ScCuPtSn in F-43m by PBEsol → density of states within about 0.2 eV of the Fermi energy 0.361 states/eV per atom, Fermi velocity averaged over the Fermi surface 5.133 10⁵ m/s, Hill-averaged shear modulus GH 27.45 GPa, VRH-averaged elastic modulus E 77.29 GPa, directionally averaged bare plasma frequency 3.928 eV, direction-averaged resistivity scaling figure of merit (ρ0λ) 17.19 10⁻¹⁶ Ω m²
YIrInGa4 in P4/mmm by HSE06 (remark: doubtful: differences from other cells or methods may come from unequal k-meshes, smearings or other settings) → density of states within about 0.2 eV of the Fermi energy 0.260 states/eV per atom
YGaCO in R-3m, -4.5% uniaxial strain along [1-100], other dimensions held by HSE06 → computed band gap 1.2 eV
BiAsTa2O8 in P-1 by PBEsol → computed band gap 2.7 eV
AlB3N4 in Cm, -0.8% uniaxial strain along [100] by LDA → computed lowest direct bandgap 2.995 eV
TlSbF4 in C2 by PBEsol (remark: doubtful: it relaxed to a cell whose proportions differ from the given one's by over 8%) → min. optical phonon freq. at Γ (imag. as negative) 42.54 1/cm
HgMg3TeSe3 in R3m by r2SCAN → maximum phonon frequency at Γ (simulation cell) 289.9 1/cm, E_mix (ref. HgMg3Se4 and HgMg3Te4, both P-43m) 13.17 meV per atom
EuC2 in I4/mmm by PET-OMat-S (machine-learned potential) (remark: without LO-TO splitting) → highest Γ-point phonon frequency 1749 1/cm [measured: EuC2 (C2/c): highest zone-centre phonon = 1837 cm⁻¹ (powder, Raman)]